Task: estimate the LDA+SOC result for matlockite-type BaFI (P4/nmm).
Answer: calculated direct band gap 3.343 eV

Task: estimate the PBEsol0 result for tetragonal AuGa4InSe8 (P-42m, No. 111).
Answer: calculated direct band gap 1.701 eV

Q: What does r2SCAN+D3(BJ) give for orthorhombic SiS2 (Ibam) (+2% uniaxial strain along [001], other dimensions held)?
A: The calculated direct band gap is 3.533 eV.

Q: What does SCAN+rVV10 give for monoclinic ordered Cs2Cd0.5Zn0.5Ge (C2/m, No. 12)?
A: The calculated direct band gap is 0.567 eV.

Task: estimate the PBEsol result for monoclinic ordered PbS0.25Se0.5Te0.25 (C2/m, No. 12) ((001) in-plane biaxial strain of +0.75%).
Answer: calculated direct band gap 0.341 eV

Task: estimate the HSE06 result for tetragonal CaNiO2 (P4/mmm, No. 123) (remark: doubtful).
Answer: calculated direct band gap 2.538 eV and maximum local spin moment 0.001 μ_B

Q: What does DD-r2SCANH give for triclinic C8H5ClN4 (P-1, No. 2) ((001)-plane biaxial strain: +1%, cell clamped out of plane) (remark: doubtful: a control may not isolate what it is meant to, or may not be quite as described)?
A: The calculated direct band gap is 5.451 eV.

Task: estimate the revM11 result for rhombohedral ordered Mg0.5Hg0.5S0.75Te0.25 (R3m, No. 160).
Answer: calculated direct band gap 5.622 eV

Task: estimate the r2SCAN+D3(BJ) result for tetragonal O2Se (P42/mbc, No. 135) (-3.6% strain along the [100] axis, no transverse cell relaxation).
Answer: calculated direct band gap 4.089 eV

Task: estimate the HSE06 result for B7NP3As3 (R3m).
Answer: calculated direct band gap 0.753 eV

Q: What does DD-RSH-CAM give for rhombohedral Ag3S3TeV (R3m, No. 160)?
A: The calculated direct band gap is 2.346 eV.

Q: What does HSE06 give for tetragonal As4CdGeIn2 (I-42m, No. 121)?
A: The calculated direct band gap is 0.402 eV.

Task: estimate the rVV10 result for triclinic C24H15F6O8AsS8 (P-1, No. 2) (remark: doubtful: the gap is so narrow that the bands may be crossed or inverted).
Answer: calculated direct band gap 0.093 eV

Task: estimate the HSE06 result for K2Hg2STeSe (Cm).
Answer: calculated direct band gap 1.349 eV

Q: What does HSE06 give for orthorhombic BaGa4O7 (Pmn21, No. 31) ((001) in-plane biaxial strain of +0.5%)?
A: The calculated direct band gap is 4.641 eV.

Task: estimate the r2SCAN+rVV10 result for monoclinic C2CeFe (Cc, No. 9) (remark: doubtful: the gap is so narrow that the bands may be crossed or inverted).
Answer: calculated direct band gap 0.082 eV

Q: What does HSE06 give for Mg3CdZn2Se6 (Cm)?
A: The calculated direct band gap is 2.716 eV.

Q: What does sX-LDA give for orthorhombic ordered Ga0.5Al0.5P0.5As0.5 (Pmm2, No. 25) ((001) in-plane biaxial strain of -1%)?
A: The calculated direct band gap is 1.793 eV.

Task: estimate the PBEsol result for triclinic ordered KSn2Se0.5S3.5 (P1, No. 1) ((010)-plane biaxial strain: +3%, cell clamped out of plane).
Answer: calculated direct band gap 1.774 eV

Q: What does HSE12 give for monoclinic In3La2S6Y (C2/m, No. 12) ((010) in-plane biaxial strain of +1.5%)?
A: The calculated direct band gap is 2.539 eV.

Measurements on As2Te3 (C2/m) find a band gap of 1.0 eV (298 K).
Task: estimate the HSE06+D3 result for alpha-As2Te3 (C2/m).
Answer: calculated direct band gap 0.817 eV

Q: What does PBEsol give for CuAgSb2Se4 (Pmn21)?
A: The calculated direct band gap is 0.735 eV.

Task: estimate the r2SCAN+D3(BJ) result for monoclinic Ga3SbSe2Te4 (Pm, No. 6).
Answer: calculated direct band gap 0.824 eV

As measured, La4O12Ti3 (R-3) has an optical gap of 3.9 eV (at an unstated temperature, from a diffuse-reflectance Tauc plot, on a powder).
Q: What does r2SCAN give for rhombohedral La4O12Ti3 (R-3, No. 148) ((11-20) in-plane biaxial strain of -3%)?
A: The calculated direct band gap is 3.169 eV.